Task: estimate the DFT-LDA result for AlFe₂Mn in #225 (remark: not the ground state).
Answer: cell volume per atom 10.6 Å^3/atom

Q: What does GGA-PBEsol give for AgInTe₂ in #115 (remark: doubtful: two programs disagree under PBEsol)?
A: The phonon thermal conductivity κph in the plane normal to c at 300 K is 3.061 W/(m K).
Measurements on AgInTe2 (I-42d) find a thermal conductivity of 2.05 W/(m K) (polycrystal, 295 K, laser flash).

Q: What does r2SCAN+rVV10 give for Mo₂SSeTe₂ in #160 (-2.4% isotropic strain within the (0001) plane)?
A: The out-of-plane strain normal to (0001) is 1.520 %.

Q: What does DFT-LDA give for AlNaP₂S₃Se₃ in #1?
A: The cell volume per atom is 21.4 Å^3/atom.

Q: What does N12 give for VGe2I6 in C2/m (remark: doubtful)?
A: The average electron effective mass is 0.43 m_e.

Task: estimate the PET-MAD-S 1.6 (machine-learned potential) result for Mo₄NbTa in #65.
Answer: formation energy from the elements -0.12 eV atom⁻¹

Q: What does r²SCAN give for zinc-blende SZn (+0.8% isotropic strain within the (110) plane)?
A: The wavenumber of the lowest-lying optical phonon at the Brillouin zone centre (negative if imaginary) is 266.1 cm-1, the lattice thermal conductivity at 300 K, averaged over x, y and z is 34.20 W/(m K) and the Tr(κL)/3 at 300 K with zero isotopic mass variance is 37.80 W/(m K).
Experiment gives unstrained SZn (zincblende, F-43m) a thermal conductivity of 26.4 W/(m K) (273 K, natural mineral).

Q: What does HSE give for GaSi₂Y₂ in #127 (remark: doubtful: the k-mesh, or the interpolation on it, may be too coarse)?
A: The electronic density of states near the Fermi level (within about 0.2 eV) is 0.312 states/eV per atom.

Q: What does r²SCAN give for LuMgNO in #26 (in the MgLaNO lattice)?
A: The static dielectric constant is 11.0.

Task: estimate the r²SCAN result for tetragonal scheelite LuNbO₄.
Answer: wavenumber of the lowest-lying optical phonon at the Brillouin zone centre (negative if imaginary) 106.0 cm-1, ⟨ε∞⟩ 4.590, long-wavelength index of refraction (isotropic average) 2.143 and Δn (ne − no) -0.078

Task: estimate the HSE result for La₂O₆PdZn in #148.
Answer: calculated density 7.365 g/cm^3, average distance from each atom to its closest neighbor 2.071 Å, length of lattice vector a 5.661 Å, unit-cell parameter c 13.30 Å and Pd-site bond length averaged over the 6 nearest neighbours 1.983 Å

Task: estimate the GGA-PBEsol result for Cd₂OTe in #122 (+3% isotropic strain within the (001) plane).
Answer: electronic density of states near the Fermi level (within about 0.2 eV) 0.169 states/eV per atom, E(ε) − E(0) 3.687 meV per atom and mean in-plane stress (negative in compression) 0.788 GPa

Q: What does MACE-MPA-0+D3(BJ) (machine-learned potential) give for Cd₂S₃Se₂Zn₃ in #44 (+1% isotropic strain within the (010) plane)?
A: The cell volume per atom is 23.3 Å^3/atom.

Task: estimate the r2SCAN+D3(BJ) result for chalcopyrite As₂CdSn.
Answer: cell volume per atom 27.9 Å^3/atom

Task: estimate the r²SCAN result for Ge₃Si₂Sn in #8 (+1% isotropic strain within the (001) plane).
Answer: maximum first-shell Sn–neighbour separation r_max 2.661 Å and out-of-plane strain normal to (001) -0.579 %

Task: estimate the r²SCAN result for AlCTa₂ in #166.
Answer: calculated density 11.43 g/cm^3, average distance from each atom to its closest neighbor 2.352 Å, length of lattice vector a 3.083 Å, unit-cell parameter c 21.24 Å and Al-site bond length averaged over the 12 nearest neighbours 2.998 Å
When AlCTa2 (P63/mmc) is measured, the density is 11.82 g/cm³ (theoretical density from lattice parameters).